Within HSE06, Al₂MgTe₄ (space group I4̄) (remark: doubtful: it includes the strain energy of another functional's geometry) is found to have a formation enthalpy of -0.72 eV atom⁻¹.
Within PBEsol, Pt₂Hf (space group I4/mmm) is found to have a lowest optical-branch frequency at the BZ center (negative for an imaginary mode) of 89.88 1/cm.
Measurements on ZnSe0.5Te0.5 (alloy, F-43m) find a band gap of 2.3 eV. Zn₂SeTe (space group P3m1) was studied in LDA, where its theoretical direct gap Eg,dir equals 0.279 eV.
Al₄InP₅ (space group Imm2) was studied in MACE-MPA-0 (machine-learned potential), where its lowest optical-branch frequency at the BZ center (negative for an imaginary mode) equals 79.13 1/cm.
Within r2SCAN, In₄Sb₃P (space group Cm) (same cell size and shape as In₄As₃P) is found to have an avg. NN distance rNN of 2.587 Å and an average nearest-neighbor distance at the 4-coordinate Sb site of 2.692 Å.
Cd3PBrI2 (space group Pm) (-1.5% uniaxial strain along [010]) was studied in PBEsol, where its atomic volume equals 34.1 Å^3/atom.
Be4Si3CN8 (space group C2) (-3.6% uniaxial strain along [001], other dimensions held) was studied in r2SCAN, where its strain energy per atom equals 19.63 meV atom⁻¹ and its applied uniaxial stress (σ > 0 for tension) equals -22.45 GPa.
Cr₂LuSi₂ (space group I4/mmm) was studied in PBEsol, where its unit-cell parameter a equals 3.798 Å, its c lattice constant equals 10.49 Å, its calculated density equals 7.353 g/cm³ and its avg. NN distance rNN equals 2.489 Å.
NbCoPdSi2 (space group I-4m2) was studied in PBEsol, where its magnetic moment per atom equals 0.05 μB/atom.
Within mTASK, ZnCdCa₂Te₂Se₂ (space group Pmm2) (remark: doubtful) is found to have a hole effective mass (harmonic mean over directions) of 1.476 m_0.
InAgZr₆ (space group Pm3̄) was studied in HSE12, where its atomic volume equals 21.9 Å^3/atom.
Within PET-OMAD-S (machine-learned potential), Pb₂SiS₄ (space group Ama2) is found to have a Voigt–Reuss–Hill shear modulus of 14.08 GPa, a Young's modulus E in the Hill approximation of 37.25 GPa, a Poisson's ratio νH in the Hill approximation of 0.323, a polycrystalline longitudinal sound velocity of 3.080 km s⁻¹, a polycrystalline shear wave velocity of 1.576 km s⁻¹ and a Debye temperature derived from elastic moduli of 182.6 K.
Within AM05, rhombohedral Sb (space group R-3m) (remark: doubtful) is found to have a N(E) within ~0.4 eV of EF of 0.222 states/eV per atom.
In experiments on TaLaO4 (Cmc21), the volume is 13.63 Å³/atom (diffraction). TaLaO₄ (space group I4₁/amd) was studied in r2SCAN, where its atomic volume equals 16.6 Å^3/atom.
Within HSE06, Ga₂AgLiS₄ (space group I4̄2m) (-1.2% biaxial strain parallel to (001)) is found to have a unit-cell parameter a of 5.219 Å, a c lattice constant of 12.04 Å, a calculated density of 3.873 g/cm³, an avg. NN distance rNN of 2.338 Å, a minimum first-shell distance around Ag of 2.536 Å and a longest Ag bond length in the first coordination shell of 2.536 Å.
Within r2SCAN, Mg2ZnSeTe2 (space group I-4m2) is found to have a formation enthalpy of -1.01 eV atom⁻¹.
Sn₂SrBaN₄ (space group I4̄) (ε_[110] = -1%, uniaxial) was studied in r2SCAN+rVV10, where its theoretical Eg equals 1.67 eV.
Within v2-sregTM, SnGe4C (space group I-4m2) (remark: doubtful: the average over energy may be far from the value at the Fermi level itself, and can even change the other way) is found to have a N(E) within ~0.2 eV of EF of 0.187 states/eV per atom.
PbCd4SeTe4 (space group I4/mmm) (on the lattice of PbSn4SeTe4) was studied in PBEsol (remark: without LO-TO splitting), where its ω_max(Γ) equals 105 1/cm.
Measurements on Zn2PN3 (Cmc21) find an optical gap of 3.7 eV (at an unstated temperature, by diffuse reflectance spectroscopy, on a powder). Zn2PN3 (space group Cmc21) (+2% biaxial strain in the (010) plane, other dimensions held) was studied in HSE06, where its theoretical Eg equals 3.84 eV.
Within r2SCAN, Zn₂AlFe₉ (space group P3̄m1) is found to have a N(E) within ~0.4 eV of EF of 0.595 states/eV per atom, a spin polarization P close to the Fermi level of -65.34 %, a maximum zone-centre vibrational frequency of the computational cell of 364.6 1/cm, a largest on-site spin moment of 2.682 μ_B and a ΔH_mix relative to Fe₃Zn (Pm3̄m) and Fe₃Al (Pm3̄m) of -2.691 meV atom⁻¹.
Ga₅PAs₂Sb₂ (space group Imm2) was studied in M06, where its theoretical direct gap Eg,dir equals 1.307 eV.
Within MACE-MPA-0 (machine-learned potential), SnLaZn (space group P4/nmm) is found to have a Voigt–Reuss–Hill shear modulus of 21.13 GPa, a Young's modulus E in the Hill approximation of 56.13 GPa, a c11 of 75.31 GPa, a c12 of 35.23 GPa, a c13 of 41.43 GPa and a c33 of 117.0 GPa.
CsKRb2Mg4Sb4 (space group I4mm) was studied in PBEsol (remark: doubtful), where its static dielectric constant κ equals 12.6.
Within r2SCAN, Sn₃Ni₂Cu₄Sb₃ (space group R32) (+2% biaxial strain parallel to (112̄0)) is found to have a c lattice constant of 15.41 Å, a calculated density of 8.148 g/cm³, an avg. NN distance rNN of 2.585 Å, a minimum first-shell distance around Sn of 2.657 Å, a longest Sn bond length in the first coordination shell of 2.737 Å and a relative change in the (112̄0) interplanar spacing of -1.936 %.
Within PBEsol, Zn₃BaSi (space group R3m) is found to have a formation enthalpy of -0.05 eV atom⁻¹.
Within r2SCANh+SOC, Zn₃HgS₃Te (space group R3m) (ε_[11̄00] = -1.6%, uniaxial) is found to have an atomic volume of 22.7 Å^3/atom.
Hg₂Cd₂PbSe₅ (space group I4̄m2) was studied in AK13 (remark: doubtful), where its mean high-frequency relative permittivity equals 7.068 and its n∞ (orientational average) equals 2.659.
Mn2CoZn (space group P4mm) was studied in HSEsol, where its lowest optical-branch frequency at the BZ center (negative for an imaginary mode) equals 151.8 1/cm.
Within MS0, MgSrCs₂Br₆ (space group Fm3̄m) is found to have an effective mass of electrons of 0.33 m_0.
SnNiIn (space group F4̄3m) was studied in TM, where its formation enthalpy equals -0.26 eV atom⁻¹.
SnAu₂MgTe₄ (space group I4̄) was studied in HISS+SOC, where its atomic volume equals 32.2 Å^3/atom.